Mg3Ca (Fm-3m, no. 225), at the lattice parameters of Mg3La by r2SCAN (remark: doubtful: the k-mesh, or the interpolation on it, may be too coarse) -> electronic DOS in a window of about ±0.2 eV centered on the Fermi energy 0.530 states/eV per atom, mean Fermi velocity ⟨vF⟩ 6.786 10⁵ m/s
Ti2Sn (I4/mmm, no. 139), applied [001]–[100] shear of +1.2% by PBEsol (remark: without LO-TO splitting) -> highest phonon wavenumber at q = 0 (without LO–TO splitting) 265 1/cm
hexagonal FeGe (P6/mmm, no. 191), under biaxial strain of +1.5% in the (10-10) plane by MACE-MPA-0 (machine-learned potential) -> volume 14 Å³/atom [experimental value: unstrained FeGe (P213): volume = 12.89 Å³/atom (diffraction)]
InAl3PAs3 (Pmm2), at 8 GPa by r²SCAN+D3(BJ)-ATM -> calculated energy gap 1.4 eV
ScInSe2 (P63/mmc, no. 194), under biaxial strain of -2% in the (0001) plane by r²SCAN-L -> calculated energy gap 0.4 eV
LiCuGa2Se4 (I-42m, no. 121), -0.5% uniaxial deformation along [100] by PET-OMAD-S (machine-learned potential) -> volume 22 Å³/atom
KBeSb (P63/mmc) by r²SCAN+SOC -> mh* (harmonic average over directions) 0.268 m0
Mo2GaC MAX phase (P63/mmc, no. 194), +1% uniaxial deformation along [1-100] by PBEsol -> wavenumber of the lowest-lying optical phonon at the Brillouin zone centre (negative if imaginary) 81.20 1/cm
Mo4Ir3Pt (Fmm2) by r2SCAN -> electronic DOS in a window of about ±0.2 eV centered on the Fermi energy 0.561 states/eV per atom
V2AgCu (P4mm) by AM05 -> volume 14 Å³/atom
VIr2Zn (P4/mmm) by PET-OMat-S (machine-learned potential) (remark: without LO-TO splitting) -> highest phonon wavenumber at q = 0 (without LO–TO splitting) 270 1/cm
SrMgC2O6 (R-3, no. 148), under biaxial strain of +1% in the (0001) plane by HISS+SOC -> calculated Eg (direct) 8.272 eV
MgZrRu4 (F-43m, no. 216), under biaxial strain of +1% in the (001) plane by PBEsol+DMFT -> maximum dynamically screened moment of a d shell in the paramagnetic state 0.193 μ_B, largest equal-time local magnetic moment of any d shell 1.553 μ_B, quasiparticle mass renormalization 1.253
InGa2B2N5 (R3m, no. 160), under an applied pressure of 1.5 GPa by PBEsol (remark: without LO-TO splitting) -> highest phonon wavenumber at q = 0 (without LO–TO splitting) 1231 1/cm
NiGaP (F-43m, no. 216) by r2SCAN (remark: without LO-TO splitting) -> highest phonon wavenumber at q = 0 (without LO–TO splitting) 224 1/cm
Zr2InC (R3m, no. 160) by HSE06 -> wavenumber of the lowest-lying optical phonon at the Brillouin zone centre (negative if imaginary) 82.66 1/cm
zinc-blende SiGe (F-43m), at 3 GPa by r2SCAN -> bulk elastic modulus 97 GPa
K2BaMo2O8 (R-3m, no. 166) by r2SCAN -> wavenumber of the lowest-lying optical phonon at the Brillouin zone centre (negative if imaginary) -28.32 1/cm, average ε∞ 2.940, directionally averaged long-wavelength refractive index 1.715, linear birefringence (e-ray index minus o-ray index) -0.053
β-PdCu by WC -> electronic DOS in a window of about ±0.2 eV centered on the Fermi energy 0.925 states/eV per atom, mean Fermi velocity ⟨vF⟩ 3.198 10⁵ m/s
Sr2Lu2AgAuS6 (Amm2) by PET-OMAD-S (machine-learned potential) -> polycrystalline transverse sound velocity 1.756 km s⁻¹, elastic Debye temperature θD 210.8 K
TiCu4Al3 (I4/mmm, no. 139) by AM05 -> electronic DOS in a window of about ±0.2 eV centered on the Fermi energy 0.564 states/eV per atom
VRh (P2/m, no. 10), under biaxial strain of +1% in the (001) plane by r2SCAN -> calculated energy gap 0.0 eV
ordered AuScSe0.5S1.5 (Cm, no. 8) by PBEsol -> polycrystalline transverse sound velocity 1.241 km s⁻¹, elastic Debye temperature θD 144.6 K
Cs2NaIrCl6 (Fm-3m, no. 225), -0.8% uniaxial deformation along [110] by r²SCAN+D3(BJ) -> E(ε) − E(0) 0.209 meV/atom, uniaxial stress (tension positive) -0.320 GPa
PbFe2I6 (C2/m), on the lattice of PbMn2I6 by rVV10 -> maximum local spin moment 3.459 μ_B
Mg2Y2LuIn (P-3m1, no. 164), under biaxial strain of +0.75% in the (0001) plane by rev-vdW-DF2 -> calculated energy gap 0.0 eV
SrLaZn2Sb2 (P-3m1, no. 164) by PBEsol -> wavenumber of the lowest-lying optical phonon at the Brillouin zone centre (negative if imaginary) 77.45 1/cm, phonon resistivity ρph perpendicular to c at T = 300 K 60.47 μΩ cm, e-ph resistivity at 300 K (I ∥ c) 57.63 μΩ cm, λ 0.492, mean free path of electrons at 300 K 4.027 nm
BaMgAg2 (R-3m, no. 166) by AM05 -> electronic DOS in a window of about ±0.2 eV centered on the Fermi energy 0.511 states/eV per atom, mean Fermi velocity ⟨vF⟩ 6.152 10⁵ m/s, GH 19.79 GPa, E_Hill 50.55 GPa, elastic modulus C11 78.13 GPa, elastic modulus C12 31.16 GPa
ZnCd2Se3 (P3m1, no. 156), -2% uniaxial deformation along [0001] by r2SCAN (remark: without LO-TO splitting) -> highest phonon wavenumber at q = 0 (without LO–TO splitting) 235 1/cm
Mg2CdZnO4 (Amm2) by PBEsol -> wavenumber of the lowest-lying optical phonon at the Brillouin zone centre (negative if imaginary) 71.79 1/cm
ScVO3 (R3c, no. 161) by BLYP (remark: doubtful: it includes the strain energy of another functional's geometry) -> ΔHf -3.1 eV/atom
Rb2LuGaBrCl5 (P1, no. 1) by PBEsol -> average ε∞ 3.289, directionally averaged long-wavelength refractive index 1.813